First-principles data

Crystal, Symmetry, System, Theory, Remark, Result, measured
AlGaP2(001) surface, Pmmn, 14.4 Å film, DFT-PBEsol, -, density of states within about 0.2 eV of the Fermi level 0.376 states/eV per atom, -
CuPt-ordered InGaAs2, -, "neutral interstitial In, 28-atom cell, from the pure elements", DFT-PBEsol, -, defect formation energy 2.86 eV, -
InAl5N6, Cm, "substitutional Ga impurity at the Al site (site 4 of 5), 1 in 10", PET-OMat-S (machine-learned potential), -, substitution energy 1.77 eV, -
Ti2NbCN2(010) surface, Imm2, 6.4 Å film, MACE-MPA-0 (machine-learned potential), -, surface energy 1.54 J/m2, -
CuAu2, C2/c, "(001) surface, 6.8 Å film", DFT-PBEsol, -, density of states within about 0.2 eV of the Fermi level 0.267 states/eV per atom, -
MoSSe, P-6m2, "neutral Mo vacancy (next to 6 S), under +0.8% of biaxial strain in the (0001) plane, 24-atom cell", PBE+D3(BJ), -, mean outward shift of the defect site's first shell of neighbours 0.034 Å; largest shift of a host atom 0.056 Å, -
low quartz (SiO2), -, "(0001)-oriented surface, 5.5 Å film", PBEsol+D3, doubtful: it includes the strain energy of another functional's geometry, surface energy 2.41 J/m2, "SiO2 (quartz, P3121): mean surface energy 0.78 J/m² (powder)"
alpha-quartz GeO2, -, -, DFT-PBEsol, -, volume 13.6 Å³/atom, "volume 13.54 Å³/atom (298 K, diffraction)"